Computed values

Q: What does LDA give for AgZnCl3 in Cmc21?
A: The calculated smallest direct gap is 1.987 eV.

Task: estimate the GGA-PBEsol result for tetragonal C5 Si4 Ti1 in I-4 (+3.6% (001) biaxial strain, out-of-plane dimension fixed).
Answer: lowest optical phonon frequency at Γ (imaginary shown as negative) 278.9 cm-1, direction-averaged optical dielectric constant 10.03, zero-frequency electronic refractive index (directional average) 3.167 and refractive index difference ne − no -0.036

Q: What does SCAN give for orthorhombic C4 Mg1 Sr1 in Cmmm?
A: The V/N is 16.9 Å3/atom.

Task: estimate the r²SCAN result for monoclinic C1 Mo1 N2 Ta2 in Pm.
Answer: V/N 11.3 Å3/atom

Q: What does HSE give for Sc3TiIr4 in P4/mmm?
A: The density of states within about 0.2 eV of the Fermi energy is 0.286 states/eV per atom.

Q: What does WC give for Ba3SrAsSe2I in Pm (remark: doubtful: it includes the strain energy of another functional's geometry)?
A: The ΔHf is -1.74 eV atom⁻¹.

Q: What does PBEsol on HSE06 bands+SOC give for wurtsalt ZnZrN2 (external pressure of 2.5 GPa)?
A: The direction-averaged μe at 300 K is 12.21 cm² V⁻¹ s⁻¹, the in-plane (basal) electron mobility at 300 K is 17.32 cm² V⁻¹ s⁻¹, the electron mobility along the c axis at 300 K is 1.975 cm² V⁻¹ s⁻¹, the μh (300 K, directional average) is 115.3 cm² V⁻¹ s⁻¹, the mobility of holes parallel to the basal plane at T = 300 K is 143.9 cm² V⁻¹ s⁻¹ and the mobility of holes in the c direction at 300 K is 58.31 cm² V⁻¹ s⁻¹.

Q: What does PET-OMat-S (machine-learned potential) give for monoclinic Cd2 S1 Se3 Te1 Zn3 in Cm?
A: The modulus of rigidity (Hill average) is 20.89 GPa, the VRH-averaged elastic modulus E is 54.79 GPa, the Hill-averaged Poisson ratio is 0.312, the isotropic aggregate VP is 3.844 km s⁻¹, the transverse acoustic velocity vT in polycrystalline form is 2.010 km s⁻¹ and the ΘD (elastic) is 225.2 K.

Task: estimate the r²SCAN result for Cs6OS2 in P-3m1.
Answer: electron band mass 0.44 m0

Task: estimate the r2SCAN+rVV10 result for orthorhombic B2 Cr1 V1 in Amm2 (external pressure of 10 GPa).
Answer: V/N 8.3 Å3/atom

Q: What does HSE give for cubic Ni5 Sc1 in F-43m (under biaxial strain of +0.8% in the (111) plane) (remark: without LO-TO splitting)?
A: The ω_max(Γ) is 391 cm-1.

Task: estimate the LAK result for monoclinic Cd3 Hg1 S1 Se2 Te1 in Cm (remark: doubtful: it includes the strain energy of another functional's geometry).
Answer: ΔHf -0.59 eV atom⁻¹

Q: What does r2SCAN+rVV10 give for rhombohedral Bi2 Ge2 S1 Te4 in R3m?
A: The electron band mass is 0.23 m0.

Task: estimate the r2SCAN+D3(BJ) result for monoclinic Fr2 Hg2 Li2 Se1 Te3 in C2 (remark: doubtful: it includes the strain energy of another functional's geometry).
Answer: alloy formation enthalpy from the I-4m2 parent compounds FrLiHgSe2 and FrLiHgTe2 6.532 meV atom⁻¹

Q: What does LAK give for rhombohedral Br1 O3 Rb1 in R3m?
A: The ΔHf is -0.82 eV atom⁻¹.
Experiment gives it a formation enthalpy of -367.3 kJ/mol (298.15 K, National Bureau of Standards evaluation of thermochemical measurements).

Task: estimate the r2SCAN+rVV10 result for face-centered cubic Pt.
Answer: density of states within about 0.2 eV of the Fermi energy 1.746 states/eV per atom, average electron speed at the Fermi level 4.329 10⁵ m/s, direction-averaged Drude plasma frequency 8.925 eV and directionally averaged resistivity–mean free path product 3.565 10⁻¹⁶ Ω m²
As measured, it has a plasma energy of 5.15 eV (Drude fit by eye to infrared optical constants).